Calculated properties

GW (G₀W₀@PBEsol) gives TlGaO2 (space group #46) a calculated Eg of 3.42 eV.

HSEsol predicts that CdZn3O4 (space group #121) has a calculated Eg of 1.78 eV. Experiment gives CdZn3O4 (alloy, P63mc) a band gap of 2.46 eV (film, near-band-edge luminescence).

HSE06 hybrid DFT predicts that the (110) surface of Mn2ZnGa (space group Fm-3m) (4.1 Å film) has a work function φ of 4.05 eV.

GGA-PBEsol gives Ta14AuS2 (space group #148) a DOS within ~0.4 eV of EF of 0.683 states/eV per atom.

r2SCAN meta-GGA gives Nb2Mo2S5Se3 (space group P1) a DOS within ~0.4 eV of EF of 0.534 states/eV per atom.

r2SCAN+SOC gives the (110) surface of La5Ag4Al (space group P4/mmm) (10.6 Å film) a work function φ of 2.84 eV.

HSE06 hybrid DFT predicts that NbRh5 (space group #65) has a calculated Eg of 0.00 eV.

GGA-PBEsol predicts that the SrCoRuGe2 (100) surface (space group #119) (8.2 Å thick film) has an ionization potential of 4.04 eV.